[r²SCAN] Na5Sn2 (space group R-3m): ΔHf = -0.2 eV/atom
[RPBE] BaAu2 (space group P6/mmm), (10-11) surface: ΔE_ads(NH2) at the RPBE level = 0.15 eV
[DD-r2SCANH with spin-orbit coupling] YSb3Se6 (space group P21/m, #11): computed band gap = 1.0 eV
[r²SCAN] Mg2CdZnS4 (space group Pmn21, #31), (010)-oriented surface: ionisation energy = 6.7 eV
[the study of a defect (r2SCAN, against HSE06's band edges)] CuCdAlS3 (space group Cm), V on Al's site: defect formation enthalpy at mid-gap EF under the growth conditions most favourable to the defect = 0.55 eV
[HSE06+D3] KNbB2O6 (space group Pmn21, #31): computed band gap = 5.0 eV
[r²SCAN] Ti5O (space group C2/c), (20-1) surface: γ_surf = 2.3 J/m^2
[r²SCAN] B2 TiRu: density ρ = 8.58 g/cc, cohesion energy = 6.33 eV/atom, DOS at EF = 0.226 per eV per atom
[r²SCAN] Sc3Se3S (space group I4132), (100) surface (remark: on (100), N next to Sc, H to Se): dissociation barrier of adsorbed NH3 (r2SCAN) = 1.66 eV, dissociative adsorption barrier of gas-phase NH3 (r2SCAN) = 0.55 eV, r2SCAN final-state (FS) energy of NH3 split into neighbouring adsorbates = 0.38 eV, transition-state (TS) energy for NH3 splitting at the r2SCAN level = 0.552 eV
[LDA] TiRhAs (space group Pnma, #62): bulk modulus B0 = 212 GPa
[TASK] MgGeO3 (space group R3c, #161): computed difference between the minimum direct gap and the fundamental gap with the TASK functional = 0.08 eV
[r2SCAN+U] K2LiFeO3 (space group Cmme, #67): computed band gap = 3.4 eV
[QSGW with the vertex] LiTlCdSe3 (space group Cm): vertex-corrected QSGW band gap = 1.87 eV, minimum direct band gap from QSGW with vertex corrections = 1.87 eV
[the Bethe-Salpeter equation (on r2SCAN's bands)] In2(CN2)3 (space group R-3c, #167), gap: G0W0: BSE binding energy of the lowest singlet exciton = 0.587 eV, energy offset ΔE of the lowest optically bright exciton from the lowest singlet state = 0.000 meV, energy of the first non-dark singlet exciton relative to the lowest singlet = 0.000 meV, total oscillator strength per unit volume of the lowest-energy bright exciton = 0.17 per nm³, f_osc (first bright exciton, optimal polarization) = 0.2 per nm³, ΔEST = 196.6 meV
[r²SCAN] Mo12NiSi3 (space group Pmmm, #47), (001)-oriented surface: molecular NH3 adsorption energy (DFT, r2SCAN) = -1.20 eV
[r2SCAN+rVV10] CuAlTeS (space group Cc, #9): ΔHf = -0.6 eV/atom
[r2SCAN+rVV10] Sr2Zn3(PO4)2(TeO3)2 (space group P21/c, #14): density ρ = 4.92 g/cc, E_hull (compound itself excluded from the hull) = -11 meV atom⁻¹, cohesion energy = 4.88 eV/atom
[r2SCAN+rVV10] ZnAlSbTe (space group Pmn21, #31): density ρ = 4.95 g/cc, E_hull (compound itself excluded from the hull) = 9 meV atom⁻¹, cohesion energy = 3.04 eV/atom
[r2SCAN+U] BaDy2NiO5 (space group Immm, #71) (remark: 4f levels left out): computed band gap = 2.7 eV
[r²SCAN] brown phase BaNd2CuO5: average volume per atom = 15 Å3/atom; vs measured: volume 14.49 Å³/atom (diffraction)
[the study of doping limits (r2SCAN, against HSE06's band edges)] AgMg2GaTe4 (space group I-42m, #121): n-type Fermi-level pinning position below the conduction band edge = 0.702 eV, p-type Fermi-level pinning energy above the valence-band maximum = 0.45 eV
[r2SCAN+U] Sn3WO6 (space group C2/c, #15): average volume per atom = 17 Å3/atom
[HSE] gamma-TaON: computed smallest direct band-gap energy Eg,dir = 3.64 eV, computed band gap including spin-orbit coupling = 3.40 eV; vs measured: smallest direct gap 2.59 eV (powder, optical), optical gap 2.15 eV (roughly, at an unstated temperature)
[r²SCAN] ZnSiN2 (space group Pmc21): magnetization M = 0.0 μB/atom
[r²SCAN] ScHf2Ga3 (space group Imm2), (001) surface: r2SCAN-calculated hydrogen adsorption energy ΔE_H = -0.39 eV, r2SCAN-calculated nitrogen adsorption energy ΔE_N = -1.49 eV, hydrogen adsorption energy minus nitrogen adsorption energy with the r2SCAN meta-GGA functional = 1.10 eV
[r²SCAN] Ag3BeTe4 (space group I-42m, #121): density ρ = 6.12 g/cc, E_hull (compound itself excluded from the hull) = 112 meV atom⁻¹, cohesion energy = 2.75 eV/atom, DOS at EF = 0.55 per eV per atom
[r²SCAN] Ba3Pd2Sn2 (space group Pbcm, #57): density ρ = 6.58 g/cc, E_hull (compound itself excluded from the hull) = 20 meV atom⁻¹, cohesion energy = 3.75 eV/atom, DOS at EF = 0.41 per eV per atom
[r2SCAN+rVV10] Ba2TeSe3 (space group Immm): ΔHf = -1.6 eV/atom
[r2SCAN+U] Lu2V2O7 (space group P-1, #2): density ρ = 6.10 g/cc, E_hull (compound itself excluded from the hull) = 58 meV atom⁻¹
[r²SCAN] Zr3TaSi2 (space group Fmm2, #42): bulk modulus B0 = 152 GPa
[GGA-PBEsol] Hf4CoAg (space group P4/mmm) (remark: the magnetic order is undecided): largest site-resolved magnetic moment = 0.48 μ_B, magnetic polarization J = 0.00 T, magnitude of the spin polarization at the Fermi level = 0.00 %, energy advantage of parallel spin alignment over the best alternative arrangement = -1 meV per magnetic atom
[r2SCAN+rVV10] Ga2GeI8 (space group C2/m, #12): ΔHf = -0.5 eV/atom